compound; symmetry; experimental value; functional; result
CaFeMo2O8; I-4; -; r2SCAN; formation energy per atom -2.27 eV/atom
Fe₅Nb₂O₁₂; No. 1; -; r2SCAN+U; mass density 5.15 g/cc
Tb₂ThC₂F₂; No. 166; -; r2SCAN; formation energy per atom -2.03 eV/atom
Ba₃Nb₄O₁₃; No. 139; -; HSE06; computed band-gap energy 1.89 eV
SrRhP; No. 194; -; PBEsol; formation energy per atom -0.94 eV/atom
Hg₂FeWO₆; No. 12; -; r2SCAN+U; formation energy per atom -1.32 eV/atom
K2F5; C2/m; -; r2SCAN+rVV10; "highest magnetic moment on any atom 0.48 Bohr magnetons; μ_0M_s 0.10 T; energy of the lowest non-ferromagnetic order relative to the ferromagnetic state 0.0 meV per magnetic atom"
B₂O₃-II; -; bulk modulus 169 GPa (powder, synchrotron X-ray diffraction in a diamond anvil cell); r2SCAN+U; compression modulus 174 GPa
Ag₂LaLuS₄; No. 7; -; r2SCAN; signed distance to the hull of all other phases (positive above) 32 meV atom⁻¹
PbAlB₂O₅F; No. 31; -; HSE06; computed band-gap energy 4.24 eV
LiCr₂O₄; No. 31; -; r2SCAN+U; "highest magnetic moment on any atom 2.19 Bohr magnetons; μ_0M_s 0.88 T; magnitude of the spin polarization at the Fermi level 100 %; energy of the lowest non-ferromagnetic order relative to the ferromagnetic state 36 meV per magnetic atom"
LiPdCl3; R3c; -; r2SCAN+rVV10; formation energy per atom -1.23 eV/atom